Calculations on LaBiRuAlO6 (space group R3) (at 6 GPa) with DFT (r2SCAN) yield a unit-cell parameter a of 5.542 Å, a c of 12.79 Å, a crystallographic density Dx of 8.379 g/cm3, a nearest-neighbor distance averaged over all atoms of 2.001 Å and a relative volume variation of -3.058 %.
Measurements on SnO2 (P42/mnm) find a band gap of 3.6 eV (bulk). With DD-PBE0+SOC, we obtain for SnO2 (space group Ibam) a computed band-gap energy of 4.3 eV.
With DD-RSH-CAM, we obtain for HfLa2MgO6 (space group R3) a computed band-gap energy of 7.7 eV.
With HISS, we obtain for Pb6SSe5 (space group C2/m) (+1% equibiaxial strain in (100), other strain components zero) a computed band-gap energy of 0.9 eV.
Calculations on InB3PSb3 (space group Pmm2) with DFT (r2SCAN) yield a lowest q = 0 optical phonon frequency ν_opt (minus sign if imaginary) of 24.37 1/cm.
Experiment gives AlN (F-43m) a highest zone-centre phonon of 646 cm⁻¹ (film, infrared spectroscopic ellipsometry). With DFT (PBEsol), we obtain for wurtzite AlN (space group P63mc) (+3.38% shear strain between [0001] and [11-20]) (remark: without LO-TO splitting) a highest-frequency Γ mode without LO–TO splitting of 716 1/cm.
Calculations on Ag3Pt (space group Pm-3m) (-1% uniaxial deformation along [001]) with DFT (r2SCAN) yield a crystallographic density Dx of 12.98 g/cm3, a nearest-neighbor distance averaged over all atoms of 2.856 Å, a minimum first-shell distance around Pt of 2.856 Å, a longest Pt bond length in the first coordination shell of 2.877 Å and a mean transverse strain ε_trans of 0.421 %.
With DD-r²SCANH+SOC, we obtain for scheelite-type WBaO4 (space group I41/a) a computed Eg^dir of 7.924 eV.
Calculations on Ag3Li2NaC6 (space group R32) with DFT (PBEsol) yield a static k value of 6.
With MACE-MPA-0 (machine-learned potential), we obtain for spinel V2MgO4 (space group Fd-3m) (biaxial ε∥ = +1%, (001) plane) (remark: not the ground state) an elastic strain energy of 1.364 meV per atom and a mean in-plane stress (negative in compression) of 1.895 GPa.
Calculations on Rb2SF4Br2 (space group I4/mmm) with vdW-DF3-opt2 yield an elastic stiffness coefficient c33 of 27.58 GPa, an elastic stiffness coefficient c44 of 1.48 GPa, a Hill-averaged Poisson ratio of 0.400, a longitudinal wave velocity of the polycrystalline aggregate of 2.644 km s⁻¹, a transverse acoustic velocity vT in polycrystalline form of 1.079 km s⁻¹ and a Debye temperature from elastic wave velocities of 125.7 K.
Calculations on AgRb4H5 (space group R-3m) with r²SCAN-L yield an atomic volume of 22 Å³ per atom.